Computed values

Au2Ga2Se3Te (C2) by LAK => calculated band-gap energy 0.6 eV
Hf₂InGa (P4/mmm) by DFT-HSE06 => E_form -0.3 eV/atom
Tl₂BaSn₂Te₄ (C2/m), -1.5% [010] uniaxial strain by DFT-r2SCAN => calculated band-gap energy 0.5 eV
wulfenite (PbMoO₄) (I4₁/a) by DD-RSH-CAM => calculated band-gap energy 4.5 eV
MgZnO₂ (P6₃mc), under 6 GPa pressure by DSH => calculated smallest direct gap 5.020 eV [observed: MgZnO2 (alloy, P63mc): band gap 4.5 eV (film)]
CoNiZnSn (I-4m2), in the unit cell of CoNiZnGe by MVS => electronic density of states near the Fermi level (within about 0.2 eV) 0.520 states/eV per atom, Fermi-surface average of vF 4.819 10⁵ m/s, largest on-site spin moment 0.000 μ_B
Cu2ZnSnS4 (I-4), +1.2% biaxial strain in the (001) plane by DFT-PBEsol => lowest zone-center optical phonon frequency (negative if imaginary) 76.50 cm-1, κl,avg (300 K) 11.61 W/m·K, κ_lat ⊥ c at 300 K 11.78 W/m·K, lattice thermal conductivity in the c direction at 300 K 11.27 W/m·K, average lattice thermal conductivity of the isotopically pure crystal at 300 K 11.81 W/m·K [observed: unstrained Cu2ZnSnS4 (I-4): thermal conductivity 4.72 W/(m K) (300 K), thermal conductivity 5.1 W/(m K) (single crystal, 295 K, 3-omega method)]
BeCu₂BrCl₃ (Cm) by GFN1-xTB (tight binding) => lowest zone-center optical phonon frequency (negative if imaginary) 65.70 cm-1
CuV₂O₆ (P-1) by PBEsol+U => calculated band-gap energy 1.8 eV
CrCo₂In Heusler alloy by DFT-PBEsol => lowest zone-center optical phonon frequency (negative if imaginary) 199.2 cm-1
GeSi₄C₅ (I-4m2) by DFT-PBEsol => C33 372.4 GPa, C44 229.9 GPa, νH 0.174, empirically predicted hardness HV 26.94 GPa, isotropic aggregate VP 10.87 km/s, S-wave velocity of the polycrystalline material 6.828 km/s
Y₂Ir₂Cu (Immm), -4.5% [010] uniaxial strain by DFT-HSE06 => lowest zone-center optical phonon frequency (negative if imaginary) 89.69 cm-1
Li₂Na₂ZrS₃Se (P1) by DFT-r2SCAN => density ρ 2.288 g/cc, mean NN distance 2.520 Å, b-axis lattice constant 6.734 Å, cell parameter along the c axis 6.830 Å, Li-site bond distance averaged over the first neighbor shell 3.292 Å
Ga₄N₃P (Cm), in the unit cell of Al₄N₃P by M06 => calculated smallest direct gap 1.360 eV
LiAlI₄ (I-4), (100) plane strained biaxially by -1% by TM (remark: doubtful: the cell may not be fully relaxed) => strain-induced change in total energy 1.240 meV per atom, average in-plane stress (tensile positive) -0.072 GPa
Sn₂PbGeSe₂Te₂ (Pm), (001) biaxial strain, ε∥ = +1.6%, ε⊥ = 0 by r2SCAN+rVV10 => calculated band-gap energy 0.5 eV